Calculated properties

LuNi (Pnma) by r²SCAN → E_f -0.45 eV atom⁻¹ [observed: formation enthalpy -94.59 kJ/mol (powder, high-temperature direct synthesis calorimetry)]
In5GaSn (Imma, #74) by r²SCAN → mean net atomic charge of In from Bader analysis 0.06 e, mean net atomic charge of Ga from Bader analysis -0.13 e, mean net atomic charge of Sn from Bader analysis -0.15 e